Calculated properties

Formula & Symmetry & System & Method & Remark & Result & lab value \\
\hline
cubic BaTiO3 & Pm-3m & -0.8% uniaxial strain along [110] & DFT (r2SCAN) & without LO-TO splitting & highest-frequency Γ mode without LO–TO splitting 478 1/cm & unstrained BaTiO3 (P4mm): highest zone-centre phonon 515 cm⁻¹ (single crystal, Raman) \\
tetragonal caesium superoxide & - & - & DFT-LDA & - & V/N 20.8 Å³/atom & volume 24.55 Å³/atom (diffraction) \\
PtSiC & F-43m & - & DFT-LDA & - & ΔEf 0.91 eV per atom & - \\
beta-carborundum & - & - & DFT-LDA & doubtful: it includes the strain energy of another functional's geometry & energy relative to the Pmma phase -755.0 meV atom⁻¹ & - \\
silver orthothiophosphate (Ag3PS4) & No. 121 & - & hybrid DFT (HSE06) & - & calculated energy band gap 2.09 eV & Ag3PS4 (Pmn21): band gap 2.43 eV (powder, diffuse reflectance) \\
rutile titanium(IV) oxide & No. 136 & under biaxial strain of -0.75% in the (001) plane & DFT (PBE) & without LO-TO splitting & highest-frequency Γ mode without LO–TO splitting 783 1/cm & unstrained TiO2 (rutile, P42/mnm): highest zone-centre phonon 826 cm⁻¹ (Raman) \\
2H-CuInO2 & P63/mmc & - & DFT (PBE) & without LO-TO splitting & highest-frequency Γ mode without LO–TO splitting 673 1/cm & CuInO2 (3-layer polytype, R-3m): highest zone-centre phonon 678 cm⁻¹ (powder, Raman) \\
B2 ruthenium monosilicide & - & - & vdW-DF-C09 & without LO-TO splitting & highest-frequency Γ mode without LO–TO splitting 235 1/cm & - \\
ordered Sn1.5Ge1.5As4 & No. 166 & at p = 2 GPa & DFT (r2SCAN) & - & V/N 23.8 Å³/atom & - \\
ordered Ga0.5Al0.5P0.5Sb0.5 & No. 25 & - & PBE+D3 & - & calculated lowest direct band-gap energy E_dir 0.397 eV & - \\
Hf2SiN4 & No. 6 & - & DFT-LDA & - & crystal density 7.527 g/cm³; average nearest-neighbor distance 1.871 Å; cell length a 8.068 Å; b 3.254 Å; c 8.240 Å; conventional unit-cell parameter β 115.9 deg & - \\
YMn2Ge2C & P4/mmm & spins alternating (001) planes & RPBE & - & net magnetic moment μ 0.00 μB per atom & - \\